Calculated properties

PdAgCd2 in P4/mmm by r2SCAN -> average volume per atom 17.8 Å3/atom
CsCr2F5 in C2/m by r2SCAN+U -> average volume per atom 17.0 Å3/atom
LiCo2CrO4 in P2/m by r2SCAN+U -> average volume per atom 9.1 Å3/atom
Lu2NiSn6 in Cmmm by r2SCAN -> average volume per atom 23.3 Å3/atom; vs measured: volume = 23.24 Å³/atom (diffraction)
Fr3Sb2Cl9 in P-6m2 by r2SCAN+rVV10 -> average volume per atom 35.4 Å3/atom
CaNi2Rh in R-3m by PBE -> average volume per atom 15.6 Å3/atom
Ra2PbTeO6 in R-3 by r2SCAN -> average volume per atom 16.8 Å3/atom
Tl2CuBeCl6 in P21/m by r2SCAN+rVV10 -> average volume per atom 25.1 Å3/atom
CsMoTeO6 in Imma by PBE -> average volume per atom 16.2 Å3/atom
TaNbTe in P4/nmm by r2SCAN+rVV10 -> average volume per atom 21.6 Å3/atom
NiAs-type palladium antimonide by PBE -> average volume per atom 21.1 Å3/atom; vs measured: volume = 20.10 Å³/atom (diffraction)
CaCoSi in P4/nmm by r2SCAN -> average volume per atom 18.2 Å3/atom